Task: estimate the PBE+D3(BJ) result for WS2 [P63/mmc] (+0.8% biaxial strain in the (0001) plane).
Answer: unit-cell edge length a 3.179 Å, length of lattice vector c 12.10 Å, crystal density 7.776 g/cm³, avg. NN distance rNN 2.413 Å, shortest S nearest-neighbour distance 2.413 Å and distance from S to its farthest first-shell neighbor 2.413 Å
Experimentally, unstrained WS2 (C7, P63/mmc) has a density of 7.5 g/cm³. Experimentally, unstrained WS2 (tungstenite, P63/mmc) has a = 3.154, c = 12.362 Å.

Q: What does PBEsol give for In4PAs2Sb [Cm, monoclinic]?
A: The unit-cell edge length a is 14.38 Å, the cell length b is 4.332 Å, the length of lattice vector c is 7.511 Å, the crystal density is 5.492 g/cm³, the avg. NN distance rNN is 2.610 Å and the ∠(a, c) of the conventional cell is 100.1 deg.

Q: What does r2SCAN give for GaAl6P7 [Cm, monoclinic]?
A: The unit-cell edge length a is 16.87 Å, the cell length b is 3.874 Å, the length of lattice vector c is 9.482 Å, the crystal density is 2.592 g/cm³, the avg. NN distance rNN is 2.370 Å and the ∠(a, c) of the conventional cell is 112.0 deg.

Q: What does PBE+D3(BJ) give for Ga3NSe3 [P-62m] (at 1.5 GPa)?
A: The unit-cell edge length a is 7.441 Å, the length of lattice vector c is 3.664 Å, the crystal density is 4.349 g/cm³, the avg. NN distance rNN is 2.051 Å, the shortest Ga nearest-neighbour distance is 1.844 Å and the distance from Ga to its farthest first-shell neighbor is 1.844 Å.

Q: What does PBEsol give for ZnNi2O4 [Fd-3m] (+2% biaxial strain in the (111) plane)?
A: The unit-cell edge length a is 8.218 Å, the crystal density is 5.913 g/cm³, the avg. NN distance rNN is 1.943 Å, the shortest Zn nearest-neighbour distance is 1.957 Å, the distance from Zn to its farthest first-shell neighbor is 1.983 Å and the ε⊥ (normal to the (111) plane) is -1.887 %.

Q: What does rev-vdW-DF2 give for As4SeO [Pc] (at 2 GPa)?
A: The unit-cell edge length a is 6.143 Å, the cell length b is 10.60 Å, the length of lattice vector c is 3.750 Å, the crystal density is 5.635 g/cm³, the avg. NN distance rNN is 2.280 Å and the shortest O nearest-neighbour distance is 1.731 Å.

Task: estimate the PBE result for NdCrGe3 [P63/mmc, hexagonal].
Answer: unit-cell edge length a 6.159 Å and length of lattice vector c 5.730 Å
As measured, it has a = 6.126, c = 5.691 Å (295 K, diffraction).

Task: estimate the r2SCAN result for SrZrN2 [P4/nmm, tetragonal] (at 20 GPa).
Answer: unit-cell edge length a 3.896 Å, length of lattice vector c 7.857 Å, crystal density 5.759 g/cm³, avg. NN distance rNN 2.094 Å and mean bond length between the Zr site and its 5 nearest neighbours 2.071 Å

Q: What does PBE give for YScPb [I4/mmm, tetragonal] (-0.75% biaxial strain in the (001) plane)?
A: The unit-cell edge length a is 4.460 Å, the length of lattice vector c is 16.41 Å, the crystal density is 6.941 g/cm³, the avg. NN distance rNN is 3.141 Å, the shortest Y nearest-neighbour distance is 3.198 Å and the distance from Y to its farthest first-shell neighbor is 3.607 Å.

Task: estimate the PBE result for L11 PtCu [R-3m, rhombohedral] (+1% biaxial strain in the (0001) plane).
Answer: unit-cell edge length a 2.763 Å, length of lattice vector c 12.89 Å, crystal density 15.12 g/cm³, avg. NN distance rNN 2.676 Å, shortest Pt nearest-neighbour distance 2.676 Å and distance from Pt to its farthest first-shell neighbor 2.763 Å
Experimentally, unstrained PtCu (L1_1 (rhombohedral, ordered), R-3m) has a = 2.7, c = 12.9 Å. Experimentally, unstrained PtCu (hongshiite, R-3m) has a density of 15.75 g/cm³.

Q: What does rVV10 give for Ge4SOSeTe [Pm]?
A: The unit-cell edge length a is 4.870 Å, the cell length b is 3.767 Å, the length of lattice vector c is 10.51 Å, the crystal density is 4.713 g/cm³, the avg. NN distance rNN is 2.374 Å and the ∠(a, c) of the conventional cell is 94.95 deg.

Q: What does PBE give for ZrNiCu [P-62m] (+0.75% uniaxial strain along [1-100])?
A: The unit-cell edge length a is 6.801 Å, the length of lattice vector c is 3.417 Å, the crystal density is 7.801 g/cm³, the avg. NN distance rNN is 2.549 Å, the shortest Zr nearest-neighbour distance is 2.682 Å and the distance from Zr to its farthest first-shell neighbor is 2.936 Å.

Task: estimate the PBE result for Pd2GeBi [Cm].
Answer: unit-cell edge length a 7.053 Å, cell length b 8.514 Å, length of lattice vector c 5.427 Å, crystal density 10.57 g/cm³, avg. NN distance rNN 2.716 Å and ∠(a, c) of the conventional cell 107.6 deg

Task: estimate the rVV10 result for WMo3O12 [Pm, monoclinic] (+2.4% biaxial strain in the (001) plane).
Answer: unit-cell edge length a 4.000 Å, cell length b 3.820 Å, length of lattice vector c 13.68 Å, crystal density 5.273 g/cm³, avg. NN distance rNN 1.790 Å and shortest W nearest-neighbour distance 1.713 Å

Task: estimate the PBEsol result for In5N2P2As [I-4m2, tetragonal] (+2% biaxial strain in the (001) plane).
Answer: unit-cell edge length a 4.023 Å, length of lattice vector c 26.85 Å, crystal density 5.648 g/cm³, avg. NN distance rNN 2.370 Å, shortest P nearest-neighbour distance 2.515 Å and distance from P to its farthest first-shell neighbor 2.516 Å

Task: estimate the PBE result for Tl2Ga2SeTe3 [Fmm2, orthorhombic] (at 4.5 GPa).
Answer: unit-cell edge length a 6.617 Å, cell length b 11.36 Å, length of lattice vector c 11.49 Å, crystal density 7.767 g/cm³, avg. NN distance rNN 2.743 Å and mean bond length between the Tl site and its 10 nearest neighbours 3.389 Å

Task: estimate the PBE+D3(BJ) result for HfSnS2Se2 [P2/m, monoclinic] (-1.5% biaxial strain in the (100) plane).
Answer: unit-cell edge length a 6.040 Å, cell length b 3.645 Å, length of lattice vector c 6.370 Å, crystal density 6.152 g/cm³, avg. NN distance rNN 2.592 Å and shortest Sn nearest-neighbour distance 2.579 Å

Q: What does PBEsol give for Li2TaNbO6 [R-3, rhombohedral] (-4.5% biaxial strain in the (0001) plane)?
A: The unit-cell edge length a is 4.934 Å, the length of lattice vector c is 14.19 Å, the crystal density is 6.391 g/cm³, the avg. NN distance rNN is 1.912 Å, the shortest Li nearest-neighbour distance is 1.898 Å and the distance from Li to its farthest first-shell neighbor is 1.898 Å.

Task: estimate the PBEsol result for tausonite (STO) (at 6 GPa).
Answer: unit-cell edge length a 3.857 Å, crystal density 5.311 g/cm³, avg. NN distance rNN 2.088 Å, shortest Ti nearest-neighbour distance 1.928 Å, distance from Ti to its farthest first-shell neighbor 1.928 Å and dilatation ΔV/V -2.986 %
When SrTiO3 (Pm-3m) at ambient pressure is measured, a = 3.905 Å. When SrTiO3 (cubic, Pm-3m) at ambient pressure is measured, the density is 5.116 g/cm³ (single crystal, 293 K).

Task: estimate the PBE result for TaVC2 [P-6m2, hexagonal] (+2% uniaxial strain along [0001]).
Answer: unit-cell edge length a 3.020 Å, length of lattice vector c 5.167 Å, crystal density 10.41 g/cm³, avg. NN distance rNN 2.144 Å, shortest Ta nearest-neighbour distance 2.225 Å and distance from Ta to its farthest first-shell neighbor 2.225 Å

Q: What does rev-vdW-DF2 give for PbSn3O4 [Cm, monoclinic] (at 2 GPa)?
A: The unit-cell edge length a is 4.995 Å, the cell length b is 4.714 Å, the length of lattice vector c is 11.69 Å, the crystal density is 7.568 g/cm³ and the avg. NN distance rNN is 2.173 Å.

Q: What does PBE give for TiNbSi4 [Amm2, orthorhombic]?
A: The unit-cell edge length a is 3.595 Å, the cell length b is 3.552 Å, the length of lattice vector c is 13.80 Å, the crystal density is 4.771 g/cm³ and the avg. NN distance rNN is 2.519 Å.

Q: What does PBEsol give for CrTaSe4 [Cmmm, orthorhombic]?
A: The unit-cell edge length a is 8.439 Å, the cell length b is 8.624 Å, the length of lattice vector c is 3.546 Å, the crystal density is 7.063 g/cm³ and the avg. NN distance rNN is 2.469 Å.

Q: What does PBE give for an ultrathin sheet of In2Ga2S3Te?
A: The unit-cell edge length a is 3.905 Å, the cell length b is 13.44 Å, the avg. NN distance rNN is 2.482 Å and the geometric thickness (center to center of the outermost atoms) is 5.689 Å.

Q: What does PBEsol give for PtCo7Ge7Si [Cm] (-3% biaxial strain in the (010) plane)?
A: The unit-cell edge length a is 11.70 Å, the cell length b is 6.797 Å, the length of lattice vector c is 5.177 Å, the crystal density is 9.228 g/cm³, the avg. NN distance rNN is 2.314 Å and the shortest Co nearest-neighbour distance is 2.279 Å.

Task: estimate the PBEsol result for NaAgH2O2 [P21212, orthorhombic] (+3% uniaxial strain along [100]).
Answer: unit-cell edge length a 6.586 Å, cell length b 6.670 Å, length of lattice vector c 2.939 Å, crystal density 4.240 g/cm³, avg. NN distance rNN 1.391 Å and shortest Na nearest-neighbour distance 2.304 Å

Task: estimate the PBEsol result for BST50 (BaSrTi2O6) [R3m, rhombohedral].
Answer: unit-cell edge length a 5.573 Å, length of lattice vector c 13.68 Å, crystal density 5.642 g/cm³ and avg. NN distance rNN 2.066 Å

Task: estimate the PBE result for AgInCr2O8 [I-4] (+1.6% biaxial strain in the (001) plane) (remark: doubtful).
Answer: unit-cell edge length a 5.039 Å, length of lattice vector c 11.37 Å, crystal density 5.231 g/cm³, avg. NN distance rNN 1.800 Å, shortest Ag nearest-neighbour distance 2.476 Å and distance from Ag to its farthest first-shell neighbor 2.477 Å

Q: What does PBE give for CdHgIn2Al2O8 [Pm, monoclinic]?
A: The unit-cell edge length a is 5.805 Å, the cell length b is 3.352 Å, the length of lattice vector c is 9.405 Å, the crystal density is 6.719 g/cm³, the avg. NN distance rNN is 2.019 Å and the ∠(a, c) of the conventional cell is 101.9 deg.

Q: What does PBE give for GaAlSb2 [R3m]?
A: The unit-cell edge length a is 4.399 Å, the length of lattice vector c is 21.54 Å, the crystal density is 4.695 g/cm³ and the avg. NN distance rNN is 2.692 Å.

Q: What does r2SCAN give for Sn2GeSi [P21/m]?
A: The unit-cell edge length a is 7.430 Å, the cell length b is 4.292 Å, the length of lattice vector c is 7.431 Å, the crystal density is 5.026 g/cm³, the avg. NN distance rNN is 2.506 Å and the ∠(a, c) of the conventional cell is 109.5 deg.

Task: estimate the PBEsol result for Pt7PdGeSi7 [Pm] (+2% biaxial strain in the (001) plane).
Answer: unit-cell edge length a 5.713 Å, cell length b 3.665 Å, length of lattice vector c 11.70 Å, crystal density 11.80 g/cm³, avg. NN distance rNN 2.433 Å and shortest Si nearest-neighbour distance 2.410 Å